{"compound": "Be5Ni4Si2", "space_group": "P-3m1", "method": "DFT-PBEsol", "volume [Å³ per atom]": 10}
{"compound": "Fe3Te", "space_group": "Pmmn", "method": "DFT (r2SCAN)", "volume [Å³ per atom]": 18}
{"compound": "CaCdTi2O6", "space_group": "P21/m", "method": "r²SCANh", "volume [Å³ per atom]": 11}
{"compound": "Ti2GeO6", "space_group": "I41/amd", "method": "r²SCAN+rVV10", "volume [Å³ per atom]": 11}
{"compound": "Nb2Ti3Cu2O12", "space_group": "P-1", "system": "spin polarization neglected", "method": "hybrid DFT (HSE06)", "volume [Å³ per atom]": 12}
{"compound": "Pd3CeSe4", "space_group": "Pm-3n", "method": "DFT (r2SCAN)", "volume [Å³ per atom]": 22}
{"compound": "NiTe", "space_group": "R3m", "method": "DFT (r2SCAN)", "volume [Å³ per atom]": 19, "observed": "NiTe (P63/mmc): volume = 18.45 Å³/atom (diffraction)"}
{"compound": "LiBiHgAl2Te3", "space_group": "Pmm2", "method": "r²SCANh", "volume [Å³ per atom]": 32}